Calculated properties

BaSrTiPbO6 (F-43m)
functional: DFT-PBE
calculated band gap: 1.78 eV

TiSTe, sheet, +1% biaxial strain in its plane
functional: RPBE
strain energy per atom: 0.483 meV per atom
mean normal membrane stress (tension positive): 0.655 N/m

Ni3Cu3Sn2 (Pm), +3% biaxial strain in the (001) plane
functional: DFT (LDA)
mean atomic volume: 13.1 Å³ per atom

β-mercury
functional: LDA+SOC
density of states N(E) averaged over approximately EF ± 0.2 eV: 0.238 states/eV per atom
mean carrier speed at the Fermi energy: 11.35 10⁵ m/s

Os4GeSi3 (R3), +1.5% biaxial strain in the (11-20) plane
functional: HSE06@PBE
calculated Eg^dir: 0.902 eV

arsenopyrite (iron arsenic sulfide), -2.25% biaxial strain in the (001) plane
functional: DFT-PBEsol
average of the two in-plane principal stresses (tension taken as positive): -10.43 GPa

SnGeSi2O8 (P3)
functional: DFT-r2SCAN
mean atomic volume: 17.8 Å³ per atom

Ca3Mn2O7 (Cmcm), -3.6% biaxial strain in the (001) plane
functional: MACE-MPA-0 (machine-learned potential)
strain energy per atom: 28.16 meV per atom
average of the two in-plane principal stresses (tension taken as positive): -11.45 GPa

Ta4FeGe3 (I4/mcm)
functional: DFT-PBE
largest local spin magnetic moment μ_spin: 2.400 μ_B

half-Heusler hafnium nickel tin
functional: optB88-vdW
calculated band gap: 0.39 eV
expt.: band gap = 0.49 eV (roughly, above 200 K, from the activation of conduction, on a single crystal)

InGaN2 (P3m1), at 4 GPa
functional: GFN1-xTB (tight binding)
remark: without LO-TO splitting
top zone-centre optical mode: 496 cm-1

YAl3O6 (R3), +1.6% uniaxial strain along [0001]
functional: HSE06@PBE
calculated Eg^dir: 7.032 eV